Computed values

PBEsol predicts that tetragonal PdPt4Fe (space group P4/mmm) (↑↑↓) has a spin polarization ratio near the Fermi energy of 0.00 %. r²SCAN gives tetragonal Cu4Ni5Co (space group P4/mmm) ([100] axis strained by -2.4%, remaining dimensions unchanged) (remark: doubtful) a spin polarization ratio near the Fermi energy of -47.88 %. EV93 predicts that TiNbO4 (space group I-4m2) (on the lattice of HfNbO4) has a spin polarization ratio near the Fermi energy of 82.45 % and a highest spin moment of any atom of 0.588 μB. PBEsol predicts that FeCo3Al2 (space group P4/mmm) (+0.5% uniaxial strain along [001]) (remark: doubtful) has a spin polarization ratio near the Fermi energy of 19.63 %. PBEsol gives hexagonal ordered EuZnGe0.5Sn0.5 (space group P-6m2) a spin polarization ratio near the Fermi energy of 88.77 %, a Voigt–Reuss–Hill shear modulus of 37.19 GPa, a Young's modulus (Voigt–Reuss–Hill average) of 89.76 GPa, an elastic stiffness c11 of 133.5 GPa, an elastic stiffness c12 of 33.73 GPa and an elastic stiffness c13 of 38.67 GPa. r²SCAN predicts that rhombohedral V3Si2C2N3 (space group R3m) (remark: doubtful) has a spin polarization ratio near the Fermi energy of 46.91 % and a highest spin moment of any atom of 1.904 μB. PBEsol predicts that tetragonal FeGe2 (space group I4/mcm) (+3% uniaxial deformation along [100]) has a spin polarization ratio near the Fermi energy of -19.18 %, a highest spin moment of any atom of 1.237 μB, an E_strained − E_unstrained of 10.24 meV per atom and a uniaxial tensile stress (negative in compression) of 7.825 GPa. In the lab, unstrained FeGe2 (I4/mcm) shows an ordered moment of 1.2 μB (for Fe). mBEEF predicts that Y2TiAu6 (space group P6/mmm) has a spin polarization ratio near the Fermi energy of 6.14 % and a highest spin moment of any atom of 1.230 μB. r²SCAN gives rhombohedral BiFe2CaO6 (space group R3) (moments aligned ferromagnetically) (remark: doubtful) a spin polarization ratio near the Fermi energy of 48.39 %. optB86b-vdW predicts that cubic In4Fe (space group Im-3m) has a spin polarization ratio near the Fermi energy of 48.45 %, an elastic stiffness c11 of 125.3 GPa, an elastic stiffness c12 of 33.41 GPa, an elastic stiffness c44 of 30.70 GPa and a highest spin moment of any atom of 1.788 μB. HSE06 gives hexagonal Mn6ZrGe6 (space group P6/mmm) (parallel spins) (remark: doubtful) a spin polarization ratio near the Fermi energy of -29.00 %. PBEsol predicts that Sc3CoPt2 (space group P4/mmm) (+0.75% biaxial strain in the (001) plane) (remark: doubtful) has a spin polarization ratio near the Fermi energy of -6.07 % and a highest spin moment of any atom of 0.579 μB. MS-PBEl predicts that tetragonal Cd5Cu4Mn (space group P4/mmm) (remark: doubtful) has a spin polarization ratio near the Fermi energy of -11.30 %. MS2 gives cubic Zn6Fe (space group Fm-3m) (moments aligned ferromagnetically) (remark: doubtful) a spin polarization ratio near the Fermi energy of 17.30 %. PBEsol predicts that Eu4Sb2O (space group I4/mmm) (+2.4% biaxial strain in the (001) plane, other dimensions held) has a spin polarization ratio near the Fermi energy of 98.61 %, a highest spin moment of any atom of 6.643 μB, an E_strained − E_unstrained of 11.41 meV per atom and a mean in-plane stress (negative in compression) of 2.871 GPa. HSE06 predicts that orthorhombic Al5IrNiCo2Ru (space group Amm2) has a spin polarization ratio near the Fermi energy of 13.75 % and a highest spin moment of any atom of 1.220 μB. PBEsol gives cubic SrVO3 (space group Pm-3m) (remark: doubtful: the k-mesh, or the interpolation on it, may be too coarse) a spin polarization ratio near the Fermi energy of 10.09 % and a highest spin moment of any atom of 0.215 μB. WC predicts that cubic CuCoIrTi (space group F-43m) (remark: doubtful) has a spin polarization ratio near the Fermi energy of -37.09 %. LDA gives rhombohedral CoCd6 (space group R-3) (remark: doubtful) a spin polarization ratio near the Fermi energy of -49.99 %. PBEsol predicts that Pd3Co2In2 (space group C2/m) (+3% biaxial strain in the (100) plane, other dimensions held) has a spin polarization ratio near the Fermi energy of -54.44 %, a highest spin moment of any atom of 1.665 μB, an E_strained − E_unstrained of 24.84 meV per atom and a mean in-plane stress (negative in compression) of 8.274 GPa. PBEsol gives VCd3 (space group Pm-3m) (-1% uniaxial strain along [110]) (remark: not the ground state) a spin polarization ratio near the Fermi energy of 28.19 %. r2SCAN+rVV10 gives Cr3Pd (space group Pm-3n) (on the lattice of V3Pd) a spin polarization ratio near the Fermi energy of -22.17 % and a highest spin moment of any atom of 1.234 μB. PBEsol gives orthorhombic AgCuNi12Pd2 (space group Cmmm) a spin polarization ratio near the Fermi energy of -60.22 % and a highest spin moment of any atom of 0.652 μB. PBEsol predicts that La2Rh4CoAs3 (space group P-4m2) (remark: doubtful) has a spin polarization ratio near the Fermi energy of -21.73 % and a highest spin moment of any atom of 1.720 μB.